Relaxed structures from a DFT study of Fe on Ta's site in Ta3N5 (Cmcm)

They can include metastable forms and reference structures, such as a clean host or a free molecule. Learned potentials proposed many of the starting structures, and made any amorphous part.

A periodic cell (FeN50Ta29, charge +3), relaxed in r2SCAN with forces of up to 0.47 eV/Å left:
80
Lattice="0 -10.2616 0 0 0 10.2984 -9.6807 -5.1308 0" pbc="T T T"
Ta -9.677 -6.809 0.572
Ta -5.789 -6.507 0.641
Ta -7.733 -11.669 0.679
Ta -3.882 -11.642 0.65
Ta -1.943 -6.539 0.683
N -5.812 -12.25 0.758
N -0.001 -7.25 0.795
N -7.717 -7.122 0.776
N -3.87 -7.124 0.75
N -1.959 -1.99 0.775
N -7.757 -9.796 1.224
N -3.854 -9.789 1.25
N -1.936 -4.663 1.227
N -5.832 -4.654 1.253
N -0.009 -9.959 1.353
N -0.017 -9.272 2.302
N -7.725 -12.547 2.611
Ta -7.702 -8.279 2.579
Ta -3.862 -8.242 2.596
N -5.781 -7.588 2.58
N -1.969 -7.382 2.612
Ta -1.995 -3.15 2.585
Ta -5.84 -3.109 2.6
N -3.9 -2.46 2.587
N -0.001 -2.462 2.554
Fe -0.006 -7.666 2.655
N -3.856 -9.773 3.936
N -5.828 -4.645 3.945
N -7.727 -9.796 3.951
N -1.93 -4.661 3.957
N -5.799 -12.242 4.432
N -7.721 -7.092 4.354
N -3.884 -7.121 4.434
N -1.958 -1.955 4.357
Ta -7.713 -11.668 4.535
Ta -3.87 -11.623 4.541
N 0 -7.249 4.533
Ta -5.801 -6.497 4.543
Ta -1.96 -6.539 4.522
Ta -9.677 -6.82 4.629
Ta -7.679 -8.941 5.789
Ta -3.884 -8.903 5.777
Ta -5.798 -3.767 5.782
Ta -2.006 -3.806 5.795
N -9.675 -8.283 5.867
N -5.814 -8.306 5.94
N -3.864 -3.172 5.933
N -7.713 -13.433 5.97
Ta -0.003 -8.718 6.001
N -1.965 -8.297 5.966
N 0 -0.416 6.132
N -3.866 -10.753 6.385
N -7.725 -10.748 6.41
N -5.802 -5.62 6.381
N -1.991 -5.614 6.412
Ta -3.819 -12.244 7.748
N -7.791 -7.795 7.723
Ta -5.834 -7.122 7.741
Ta -9.667 -7.035 7.736
N -1.879 -2.662 7.718
N -5.757 -12.927 7.752
Ta -7.605 -12.249 7.763
N -3.912 -7.808 7.751
N 0 -7.812 7.765
Ta -2.055 -7.113 7.757
N -7.725 -10.763 9.093
N -3.859 -10.753 9.105
N -9.677 -5.597 9.134
N -5.807 -5.625 9.096
N -1.937 -5.633 9.092
N -7.736 -13.449 9.541
Ta -0.001 -8.826 9.523
N -5.817 -8.317 9.538
N -1.937 -8.315 9.547
N -3.863 -3.191 9.539
N 0 -3.154 9.519
Ta -7.702 -8.935 9.678
Ta -3.882 -8.902 9.711
Ta -5.8 -3.782 9.715
Ta -1.987 -3.808 9.685

A periodic cell (FeN50Ta29, charge +4, atomic moments summing to 3 μB), relaxed in r2SCAN with forces of up to 0.91 eV/Å left:
80
Lattice="0 -10.2616 0 0 0 10.2984 -9.6807 -5.1308 0" pbc="T T T"
Ta -9.676 -6.837 0.523
Ta -7.723 -11.66 0.644
Ta -3.879 -11.633 0.643
Ta -5.792 -6.502 0.637
Ta -1.951 -6.532 0.648
N -0.001 -7.237 0.721
N -5.815 -12.243 0.765
N -7.721 -7.099 0.787
N -3.865 -7.121 0.767
N -1.958 -1.969 0.783
N -7.75 -9.795 1.214
N -3.858 -9.782 1.247
N -5.83 -4.652 1.243
N -1.934 -4.664 1.212
N -0.029 -9.978 1.575
N -7.784 -12.592 2.596
Ta -7.711 -8.285 2.579
Ta -3.874 -8.24 2.587
N -5.778 -7.597 2.582
Fe -0.005 -7.562 2.635
N -1.897 -7.429 2.6
Ta -1.986 -3.154 2.579
Ta -5.832 -3.11 2.586
N -3.904 -2.469 2.58
N -0.001 -2.5 2.562
N -0.021 -9.638 2.671
N -3.851 -9.773 3.933
N -5.821 -4.639 3.933
N -7.73 -9.793 3.953
N -1.942 -4.659 3.952
N -7.719 -7.078 4.347
N -5.811 -12.236 4.402
N -3.871 -7.111 4.403
N -1.956 -1.953 4.352
Ta -7.705 -11.656 4.548
Ta -3.871 -11.624 4.524
N -0.003 -7.252 4.487
Ta -5.801 -6.487 4.534
Ta -1.973 -6.52 4.544
Ta -9.674 -6.8 4.601
Ta -7.687 -8.922 5.787
Ta -3.884 -8.901 5.771
N -9.676 -8.266 5.848
Ta -5.793 -3.774 5.774
Ta -1.996 -3.793 5.787
N -5.811 -8.293 5.927
N -3.865 -3.166 5.924
N -7.722 -13.423 5.951
Ta 0 -8.735 6.01
N -1.951 -8.288 5.951
N -9.678 -5.547 6.16
N -7.73 -10.74 6.403
N -3.871 -10.746 6.37
N -5.804 -5.617 6.378
N -1.958 -5.61 6.408
N -5.76 -12.93 7.737
Ta -7.605 -12.247 7.747
Ta -3.821 -12.238 7.734
N -7.799 -7.779 7.722
N -3.91 -7.807 7.741
Ta -5.833 -7.114 7.736
Ta -9.668 -7 7.728
N -1.872 -2.647 7.718
N 0 -7.825 7.772
Ta -2.059 -7.11 7.75
N -7.704 -10.756 9.078
N -3.865 -10.75 9.094
N -5.798 -5.619 9.093
N -1.978 -5.621 9.081
N -9.675 -5.596 9.192
N -7.732 -13.443 9.536
Ta -0.003 -8.781 9.543
N -9.678 -8.309 9.527
N -5.813 -8.304 9.537
N -1.945 -8.313 9.541
N -3.868 -3.172 9.536
Ta -7.69 -8.932 9.67
Ta -3.888 -8.908 9.707
Ta -5.796 -3.777 9.705
Ta -1.998 -3.794 9.674

A periodic cell (FeN100Ta59, charge -2, atomic moments summing to 4.7 μB), relaxed in r2SCAN with forces of up to 0.14 eV/Å left:
160
Lattice="5.8084 -5.1308 10.2984 5.8084 -5.1308 -10.2984 13.553 5.1308 0" pbc="T T T"
Ta 15.491 -1.364 -9.68
N 13.556 -1.971 -9.54
N 5.805 -4.646 -9.091
Ta 9.657 -3.098 -7.724
Ta 13.547 -3.108 -7.724
N 11.622 -2.415 -7.724
N 15.488 -2.429 -7.724
N 5.806 -4.647 -6.356
N 9.672 -4.648 -6.378
N 13.55 -4.649 -6.376
N 15.496 0.482 -6.377
N 9.688 -1.979 -5.902
N 13.556 -1.971 -5.908
N 17.424 -1.972 -5.91
N 21.298 -1.971 -5.91
Ta 9.678 -6.494 -5.765
Ta 7.712 -1.394 -5.812
Ta 11.61 -1.374 -5.769
Ta 15.49 -1.364 -5.767
Ta 19.361 -1.343 -5.77
Ta 5.808 -3.761 -4.577
Ta 9.68 -3.758 -4.537
Ta 13.555 -3.763 -4.531
Ta 17.429 -3.761 -4.534
Ta 15.489 1.376 -4.537
N 3.87 -3.158 -4.391
N 7.747 -3.159 -4.392
N 11.621 -3.162 -4.385
N 15.491 -3.163 -4.387
N 19.362 -3.168 -4.385
N 13.549 1.969 -4.386
N 9.685 -5.612 -3.926
N 13.556 -5.614 -3.925
N 7.764 -0.49 -3.922
N 11.618 -0.485 -3.922
N 15.487 -0.482 -3.924
N 19.362 -0.48 -3.913
N 11.618 -7.818 -2.581
Ta 9.69 -7.145 -2.563
Ta 13.555 -7.149 -2.561
N 5.81 -2.687 -2.567
N 9.683 -2.703 -2.575
N 13.556 -2.7 -2.575
N 17.425 -2.701 -2.576
N 21.298 -2.702 -2.575
Ta 3.881 -2.014 -2.586
Ta 7.747 -2.018 -2.587
Ta 11.619 -2.025 -2.57
Ta 15.491 -2.018 -2.574
Ta 19.366 -2.014 -2.583
N 11.616 2.43 -2.573
N 15.49 2.429 -2.574
Ta 13.557 3.116 -2.564
N 9.665 -5.62 -1.227
N 13.573 -5.62 -1.227
N 17.428 -5.615 -1.227
N 21.296 -5.613 -1.225
N 3.877 -0.482 -1.223
N 7.748 -0.483 -1.224
N 11.619 -0.485 -1.224
N 15.492 -0.482 -1.225
N 19.361 -0.481 -1.224
N 9.678 -8.289 -0.758
N 13.555 -8.29 -0.757
N 3.873 -3.163 -0.76
N 7.75 -3.162 -0.759
N 11.619 -3.169 -0.759
N 15.487 -3.163 -0.761
N 19.357 -3.162 -0.762
N 9.682 1.968 -0.762
N 13.553 1.962 -0.763
Ta 11.616 -8.891 -0.572
Ta 5.812 -3.759 -0.625
Ta 9.679 -3.786 -0.616
Ta 13.555 -3.788 -0.615
Ta 17.425 -3.764 -0.619
Ta 21.297 -3.755 -0.613
Ta 7.746 1.368 -0.618
Ta 11.62 1.37 -0.616
Ta 15.491 1.373 -0.618
Ta 17.42 -6.504 0.62
Ta 3.871 -1.364 0.616
Ta 7.747 -1.372 0.616
Ta 11.618 -1.374 0.618
Ta 15.488 -1.37 0.618
Ta 19.367 -1.37 0.621
Ta 13.553 3.788 0.622
N 11.616 -7.061 0.704
Ta 9.711 -6.523 0.663
Ta 13.521 -6.525 0.664
N 15.497 -7.11 0.752
N 5.808 -1.967 0.761
N 9.682 -1.966 0.762
N 13.554 -1.966 0.762
N 17.424 -1.972 0.759
N 21.289 -1.98 0.752
N 11.617 3.159 0.761
N 15.49 3.16 0.761
N 5.811 -4.646 1.225
N 9.684 -4.647 1.227
N 13.549 -4.648 1.227
N 17.425 -4.648 1.226
N 21.304 -4.648 1.228
N 3.863 0.483 1.229
N 7.74 0.482 1.227
N 11.616 0.481 1.226
N 15.489 0.483 1.227
Fe 11.609 -8.316 2.575
N 9.655 -7.515 2.575
N 13.577 -7.514 2.574
Ta 5.806 -3.113 2.574
Ta 9.678 -3.12 2.575
Ta 13.55 -3.119 2.574
Ta 17.427 -3.109 2.575
Ta 21.315 -3.098 2.575
N 3.874 -2.433 2.575
N 7.746 -2.431 2.575
N 11.617 -2.431 2.575
N 15.488 -2.43 2.575
N 19.355 -2.416 2.575
Ta 11.617 2.022 2.574
Ta 15.483 2.024 2.574
N 13.552 2.7 2.575
N 5.811 -4.646 3.924
N 9.684 -4.647 3.922
N 13.55 -4.648 3.922
N 17.425 -4.649 3.924
N 11.616 0.48 3.923
N 15.489 0.482 3.923
N 11.615 -7.061 4.444
N 5.807 -1.967 4.388
N 9.681 -1.966 4.387
N 13.553 -1.966 4.387
N 17.423 -1.972 4.39
N 21.288 -1.98 4.398
Ta 9.71 -6.523 4.487
Ta 7.746 -1.371 4.535
Ta 11.617 -1.374 4.532
Ta 15.487 -1.37 4.532
Ta 19.366 -1.37 4.53
Ta 5.812 -3.76 5.774
Ta 9.68 -3.786 5.765
Ta 13.556 -3.788 5.763
Ta 17.426 -3.764 5.768
Ta 15.492 1.373 5.767
N 3.873 -3.163 5.91
N 7.75 -3.162 5.909
N 11.619 -3.169 5.909
N 15.488 -3.163 5.911
N 9.665 -5.619 6.377
N 11.618 -0.484 6.374
N 15.491 -0.482 6.374
N 19.361 -0.481 6.373
N 9.683 -2.703 7.725
N 13.556 -2.7 7.724
Ta 11.619 -2.024 7.72
Ta 15.491 -2.018 7.724
N 19.363 -0.481 9.062
N 11.621 -3.162 9.535
Ta 9.679 -3.758 9.686

A periodic cell (FeN100Ta59, atomic moments summing to 2.9 μB), relaxed in r2SCAN:
160
Lattice="5.8084 -5.1308 10.2984 5.8084 -5.1308 -10.2984 13.553 5.1308 0" pbc="T T T"
Ta 15.489 -1.376 -9.684
N 13.552 -1.975 -9.539
N 5.798 -4.6 -9.026
Ta 9.666 -3.145 -7.725
Ta 13.546 -3.119 -7.725
N 11.618 -2.439 -7.725
N 15.487 -2.433 -7.725
N 9.693 -4.658 -6.368
N 13.553 -4.652 -6.371
N 5.799 -4.602 -6.423
N 15.472 0.476 -6.371
N 9.677 -1.97 -5.927
N 13.552 -1.975 -5.909
N 17.427 -1.961 -5.916
N 21.298 -1.961 -5.916
Ta 9.682 -6.506 -5.759
Ta 7.738 -1.392 -5.819
Ta 11.616 -1.371 -5.775
Ta 15.488 -1.376 -5.763
Ta 19.361 -1.328 -5.801
Ta 5.808 -3.749 -4.572
Ta 9.68 -3.761 -4.529
Ta 13.554 -3.765 -4.528
Ta 17.433 -3.757 -4.534
Ta 15.491 1.37 -4.53
N 3.873 -3.155 -4.407
N 7.741 -3.156 -4.41
N 11.614 -3.16 -4.393
N 15.492 -3.161 -4.388
N 19.364 -3.142 -4.401
N 13.558 1.974 -4.383
N 19.365 -0.468 -3.96
N 9.677 -5.612 -3.913
N 13.554 -5.616 -3.914
N 7.704 -0.498 -3.948
N 11.616 -0.485 -3.927
N 15.495 -0.482 -3.921
N 11.617 -7.841 -2.564
Ta 13.552 -7.15 -2.561
Ta 9.69 -7.147 -2.563
N 5.809 -2.708 -2.583
N 9.678 -2.702 -2.58
N 13.552 -2.702 -2.575
N 17.431 -2.694 -2.576
N 21.299 -2.696 -2.572
Ta 3.882 -2.017 -2.586
Ta 7.743 -2.02 -2.588
Ta 11.619 -2.018 -2.574
Ta 15.491 -2.018 -2.572
Ta 19.367 -2.007 -2.584
N 11.623 2.436 -2.573
N 15.49 2.434 -2.577
Ta 13.559 3.124 -2.565
N 9.727 -5.627 -1.204
N 13.513 -5.628 -1.202
N 17.426 -5.616 -1.222
N 21.304 -5.612 -1.229
N 3.87 -0.481 -1.236
N 7.747 -0.484 -1.236
N 11.625 -0.478 -1.227
N 15.484 -0.479 -1.224
N 19.368 -0.481 -1.233
N 3.872 -3.16 -0.765
N 7.747 -3.166 -0.767
N 11.616 -3.162 -0.763
N 15.488 -3.166 -0.763
N 19.365 -3.157 -0.766
N 9.683 1.971 -0.762
N 9.681 -8.286 -0.743
N 13.549 -8.287 -0.74
N 13.555 1.989 -0.748
Ta 11.615 -8.878 -0.584
Ta 5.811 -3.76 -0.624
Ta 9.684 -3.772 -0.613
Ta 13.549 -3.775 -0.612
Ta 17.426 -3.763 -0.62
Ta 21.297 -3.761 -0.62
Ta 7.745 1.366 -0.622
Ta 11.624 1.374 -0.616
Ta 15.486 1.375 -0.616
Ta 17.426 -6.501 0.625
Ta 3.874 -1.376 0.609
Ta 7.748 -1.372 0.611
Ta 11.619 -1.367 0.617
Ta 15.487 -1.368 0.617
Ta 19.361 -1.371 0.617
Ta 9.684 -6.52 0.662
Ta 13.549 -6.523 0.669
Ta 13.553 3.803 0.652
N 15.486 -7.1 0.776
N 5.812 -1.976 0.757
N 9.682 -1.971 0.757
N 13.553 -1.971 0.758
N 17.426 -1.969 0.758
N 21.302 -1.968 0.78
N 11.619 3.171 0.766
N 15.489 3.171 0.766
N 11.614 -7.141 0.872
N 5.808 -4.651 1.221
N 21.278 -4.655 1.221
N 9.672 -4.648 1.23
N 13.555 -4.649 1.231
N 17.425 -4.647 1.224
N 3.883 0.473 1.218
N 7.743 0.479 1.221
N 11.618 0.486 1.224
N 15.487 0.486 1.225
Fe 11.595 -8.288 2.568
N 9.707 -7.614 2.572
N 13.534 -7.607 2.573
Ta 5.809 -3.115 2.574
Ta 9.678 -3.111 2.574
Ta 13.55 -3.112 2.574
Ta 17.423 -3.111 2.574
Ta 21.297 -3.144 2.574
N 3.877 -2.432 2.574
N 7.744 -2.425 2.574
N 11.617 -2.425 2.574
N 15.49 -2.425 2.574
N 19.361 -2.439 2.574
Ta 11.611 2.022 2.574
Ta 15.491 2.023 2.574
N 13.554 2.708 2.574
N 5.809 -4.651 3.928
N 9.674 -4.648 3.919
N 13.557 -4.648 3.918
N 17.426 -4.647 3.924
N 11.619 0.486 3.924
N 15.488 0.486 3.924
N 11.614 -7.138 4.277
N 5.811 -1.976 4.392
N 9.682 -1.971 4.392
N 13.552 -1.97 4.391
N 17.426 -1.969 4.391
N 21.302 -1.969 4.368
Ta 9.685 -6.519 4.487
Ta 7.747 -1.372 4.538
Ta 11.617 -1.367 4.533
Ta 15.486 -1.368 4.532
Ta 19.361 -1.372 4.532
Ta 5.812 -3.76 5.772
Ta 9.685 -3.772 5.762
Ta 13.55 -3.775 5.761
Ta 17.427 -3.764 5.768
Ta 15.488 1.375 5.764
N 3.873 -3.16 5.914
N 7.747 -3.166 5.916
N 11.617 -3.162 5.912
N 15.489 -3.167 5.912
N 9.723 -5.628 6.352
N 11.624 -0.478 6.376
N 15.484 -0.479 6.373
N 19.367 -0.482 6.382
N 9.678 -2.701 7.73
N 13.552 -2.702 7.725
Ta 11.62 -2.018 7.724
Ta 15.492 -2.018 7.722
N 19.366 -0.467 9.111
N 11.613 -3.16 9.541
Ta 9.679 -3.761 9.677

A periodic cell (FeN100Ta59, charge +2, atomic moments summing to 1.1 μB), relaxed in r2SCAN with forces of up to 0.63 eV/Å left:
160
Lattice="5.8084 -5.1308 10.2984 5.8084 -5.1308 -10.2984 13.553 5.1308 0" pbc="T T T"
Ta 15.466 -1.357 -9.675
N 13.542 -1.964 -9.536
N 5.808 -4.761 -8.985
N 5.804 -4.275 -7.86
Ta 9.656 -3.071 -7.717
Ta 13.531 -3.108 -7.72
N 11.598 -2.41 -7.723
N 15.466 -2.427 -7.73
N 9.665 -4.627 -6.378
N 13.544 -4.647 -6.374
N 15.499 0.508 -6.383
N 9.692 -1.971 -5.872
N 13.546 -1.968 -5.913
N 17.397 -1.946 -5.941
N 21.327 -1.944 -5.942
Ta 9.699 -6.476 -5.778
N 5.804 -2.095 -5.777
Ta 7.753 -1.389 -5.792
Ta 11.618 -1.356 -5.765
Ta 15.468 -1.346 -5.781
Ta 19.359 -1.649 -5.673
Ta 13.54 -3.766 -4.535
Ta 17.355 -3.788 -4.53
Ta 9.699 -3.75 -4.53
N 19.365 -3.143 -4.455
Ta 15.47 1.376 -4.531
N 7.777 -3.165 -4.353
N 11.627 -3.152 -4.38
N 15.479 -3.163 -4.399
N 13.537 1.993 -4.37
Ta 5.809 -3.568 -4.289
N 3.833 -3.166 -4.345
N 19.358 -0.392 -4.184
N 9.718 -5.613 -3.935
N 13.557 -5.615 -3.926
N 7.794 -0.47 -3.907
N 11.631 -0.472 -3.922
N 15.45 -0.481 -3.935
Ta 9.656 -7.112 -2.569
Ta 13.588 -7.13 -2.568
N 9.711 -2.676 -2.564
N 13.568 -2.7 -2.576
N 17.44 -2.667 -2.615
N 21.279 -2.653 -2.617
N 5.811 -2.643 -2.559
Ta 3.79 -1.963 -2.559
Ta 7.837 -1.973 -2.556
Ta 11.649 -2.01 -2.572
Ta 15.49 -2.005 -2.58
N 11.61 2.44 -2.556
Ta 13.523 3.158 -2.596
N 11.616 -7.854 -2.548
Ta 19.355 -1.952 -2.53
N 15.454 2.469 -2.546
N 19.361 -0.443 -1.28
N 9.658 -5.61 -1.23
N 13.575 -5.617 -1.227
N 17.433 -5.607 -1.232
N 21.259 -5.609 -1.222
N 3.877 -0.473 -1.2
N 7.774 -0.474 -1.208
N 11.616 -0.487 -1.225
N 15.51 -0.485 -1.231
N 9.662 -8.304 -0.778
N 13.555 -8.304 -0.759
N 3.886 -3.167 -0.772
N 7.756 -3.158 -0.765
N 11.629 -3.164 -0.76
N 15.499 -3.159 -0.77
N 19.357 -3.122 -0.82
N 9.666 1.973 -0.757
Ta 11.615 -8.828 -0.728
N 13.549 1.95 -0.739
Ta 9.695 -3.773 -0.605
Ta 13.557 -3.781 -0.619
Ta 17.416 -3.763 -0.627
Ta 21.298 -3.757 -0.619
Ta 5.828 -3.728 -0.573
Ta 11.569 1.349 -0.626
Ta 15.537 1.349 -0.618
Ta 7.732 1.378 -0.607
Ta 13.547 3.531 0.538
Ta 17.418 -6.494 0.616
Ta 7.766 -1.362 0.633
Ta 11.625 -1.38 0.624
Ta 15.491 -1.383 0.621
Ta 19.362 -1.379 0.614
Ta 3.884 -1.349 0.637
N 11.609 -7.184 0.715
N 15.49 -7.108 0.737
Ta 9.684 -6.521 0.656
Ta 13.539 -6.52 0.66
N 17.434 -1.971 0.75
N 21.284 -1.977 0.722
N 5.82 -1.972 0.759
N 9.691 -1.97 0.768
N 13.562 -1.967 0.764
N 11.587 3.151 0.763
N 15.514 3.151 0.765
N 5.818 -4.652 1.211
N 9.714 -4.652 1.226
N 13.529 -4.648 1.225
N 17.434 -4.636 1.212
N 21.314 -4.627 1.223
N 3.851 0.497 1.247
N 7.729 0.487 1.234
N 11.592 0.478 1.221
N 15.514 0.476 1.22
Fe 11.612 -7.668 2.624
N 9.638 -7.377 2.587
N 13.583 -7.378 2.591
Ta 5.824 -3.113 2.583
Ta 9.693 -3.122 2.579
Ta 13.55 -3.121 2.574
Ta 17.429 -3.108 2.569
Ta 21.316 -3.074 2.573
N 3.894 -2.431 2.569
N 7.756 -2.44 2.573
N 11.625 -2.427 2.576
N 15.497 -2.433 2.572
N 19.373 -2.392 2.559
Ta 11.574 2.009 2.564
Ta 15.523 2.011 2.566
N 13.551 2.679 2.566
N 9.729 -4.656 3.932
N 13.511 -4.651 3.933
N 5.821 -4.649 3.924
N 17.424 -4.637 3.921
N 11.585 0.486 3.929
N 15.525 0.488 3.93
N 5.82 -1.974 4.379
N 9.686 -1.97 4.382
N 13.558 -1.958 4.38
N 17.426 -1.971 4.381
N 21.278 -1.976 4.422
Ta 9.668 -6.523 4.504
Ta 7.76 -1.367 4.529
Ta 11.622 -1.378 4.522
Ta 15.486 -1.378 4.521
Ta 19.354 -1.375 4.528
Ta 5.833 -3.752 5.743
Ta 9.686 -3.771 5.768
Ta 13.553 -3.772 5.771
Ta 17.418 -3.758 5.766
Ta 15.57 1.348 5.768
N 3.894 -3.163 5.909
N 7.749 -3.157 5.91
N 11.619 -3.153 5.91
N 15.488 -3.142 5.907
N 9.627 -5.602 6.39
N 11.614 -0.48 6.379
N 15.504 -0.476 6.38
N 19.349 -0.467 6.386
N 9.684 -2.689 7.728
N 13.552 -2.696 7.728
Ta 11.625 -2.019 7.727
Ta 15.478 -2.013 7.728
N 19.346 -0.483 9.155
N 11.616 -3.156 9.536
Ta 9.681 -3.743 9.696

A periodic cell (FeN100Ta59, charge +4, atomic moments summing to 3 μB), relaxed in r2SCAN with forces of up to 0.13 eV/Å left:
160
Lattice="5.8084 -5.1308 10.2984 5.8084 -5.1308 -10.2984 13.553 5.1308 0" pbc="T T T"
Ta 15.464 -1.347 -9.669
N 13.539 -1.957 -9.534
N 5.803 -4.748 -8.31
Ta 9.669 -3.082 -7.725
Ta 13.535 -3.105 -7.725
N 11.594 -2.421 -7.725
N 15.463 -2.418 -7.725
N 5.808 -4.738 -7.148
N 9.676 -4.624 -6.386
N 13.548 -4.639 -6.38
N 15.496 0.515 -6.373
N 9.667 -1.952 -5.914
N 13.539 -1.956 -5.916
N 17.399 -1.935 -5.941
N 21.327 -1.936 -5.943
Ta 9.702 -6.474 -5.791
N 5.804 -2.126 -5.844
Ta 7.747 -1.375 -5.772
Ta 11.615 -1.349 -5.77
Ta 15.464 -1.347 -5.781
Ta 19.359 -1.651 -5.667
Ta 17.361 -3.782 -4.527
Ta 9.692 -3.741 -4.539
Ta 13.541 -3.749 -4.544
Ta 15.481 1.377 -4.525
N 3.844 -3.161 -4.351
N 7.765 -3.16 -4.367
N 19.365 -3.156 -4.443
N 11.617 -3.14 -4.395
N 15.478 -3.145 -4.403
N 13.554 2.023 -4.354
Ta 5.81 -3.593 -4.283
N 19.355 -0.41 -4.138
N 9.694 -5.596 -3.942
N 13.587 -5.6 -3.937
N 7.756 -0.474 -3.927
N 11.63 -0.465 -3.925
N 15.446 -0.468 -3.93
N 11.621 -7.794 -2.594
Ta 9.614 -7.087 -2.597
Ta 13.636 -7.103 -2.598
N 5.812 -2.66 -2.56
N 9.707 -2.677 -2.571
N 13.564 -2.697 -2.579
N 17.44 -2.664 -2.608
N 21.268 -2.638 -2.617
Ta 3.802 -1.954 -2.555
Ta 7.83 -1.971 -2.553
Ta 11.646 -2.003 -2.581
Ta 15.49 -2 -2.582
Ta 13.535 3.197 -2.611
Ta 19.344 -1.935 -2.538
N 11.63 2.467 -2.543
N 15.458 2.492 -2.534
N 19.363 -0.439 -1.261
N 9.675 -5.604 -1.226
N 13.569 -5.606 -1.226
N 17.439 -5.596 -1.226
N 21.255 -5.599 -1.222
N 3.888 -0.464 -1.209
N 7.778 -0.469 -1.215
N 11.618 -0.475 -1.231
N 15.513 -0.472 -1.234
Ta 11.618 -8.725 -0.872
N 9.651 -8.294 -0.801
N 13.574 -8.293 -0.787
N 7.762 -3.152 -0.766
N 3.894 -3.15 -0.764
N 11.631 -3.145 -0.763
N 15.501 -3.141 -0.767
N 19.362 -3.106 -0.798
N 9.669 1.986 -0.749
N 13.556 1.971 -0.706
Ta 9.703 -3.755 -0.608
Ta 13.558 -3.756 -0.62
Ta 21.29 -3.755 -0.625
Ta 5.838 -3.727 -0.567
Ta 17.424 -3.75 -0.623
Ta 11.552 1.348 -0.625
Ta 15.562 1.348 -0.618
Ta 7.732 1.382 -0.609
Ta 13.552 3.478 0.515
Ta 9.675 -6.511 0.62
Ta 13.556 -6.506 0.62
Ta 17.424 -6.48 0.619
Ta 7.772 -1.356 0.633
Ta 11.63 -1.374 0.626
Ta 15.496 -1.376 0.626
Ta 19.362 -1.37 0.621
Ta 3.895 -1.342 0.639
N 11.613 -7.256 0.687
N 15.476 -7.083 0.762
N 5.83 -1.966 0.762
N 9.697 -1.978 0.764
N 13.566 -1.967 0.762
N 17.439 -1.959 0.76
N 21.305 -1.954 0.759
N 11.59 3.195 0.788
N 15.52 3.195 0.79
N 9.729 -4.662 1.225
N 13.522 -4.656 1.223
N 5.826 -4.645 1.22
N 17.432 -4.626 1.217
N 21.302 -4.616 1.222
N 3.868 0.507 1.234
N 7.74 0.493 1.227
N 11.581 0.49 1.214
N 15.534 0.49 1.214
Fe 11.616 -7.837 2.573
N 9.728 -7.499 2.573
N 13.497 -7.499 2.573
Ta 5.833 -3.106 2.573
Ta 9.7 -3.123 2.573
Ta 13.555 -3.121 2.573
Ta 17.43 -3.105 2.574
Ta 21.311 -3.085 2.574
N 3.906 -2.421 2.574
N 7.766 -2.431 2.573
N 11.631 -2.42 2.573
N 15.5 -2.424 2.573
N 19.38 -2.403 2.574
Ta 11.575 2.009 2.573
Ta 15.527 2.012 2.573
N 13.555 2.639 2.573
N 9.725 -4.662 3.922
N 13.525 -4.655 3.924
N 5.826 -4.645 3.925
N 17.433 -4.627 3.93
N 11.583 0.49 3.933
N 15.532 0.49 3.933
N 5.829 -1.968 4.386
N 9.697 -1.977 4.381
N 13.566 -1.967 4.383
N 17.44 -1.958 4.387
N 21.305 -1.953 4.388
Ta 9.674 -6.51 4.527
Ta 7.772 -1.356 4.515
Ta 11.63 -1.374 4.521
Ta 15.496 -1.376 4.522
Ta 19.361 -1.369 4.528
Ta 5.839 -3.727 5.716
Ta 9.704 -3.754 5.753
Ta 13.559 -3.755 5.766
Ta 17.426 -3.749 5.771
Ta 15.564 1.348 5.764
N 3.895 -3.15 5.91
N 7.762 -3.152 5.913
N 11.631 -3.143 5.909
N 15.502 -3.14 5.913
N 9.678 -5.602 6.372
N 11.62 -0.473 6.378
N 15.512 -0.472 6.381
N 19.362 -0.44 6.408
N 9.706 -2.674 7.717
N 13.563 -2.696 7.726
Ta 11.646 -2.001 7.727
Ta 15.49 -2 7.729
N 19.356 -0.414 9.28
N 11.617 -3.139 9.542
Ta 9.692 -3.74 9.685
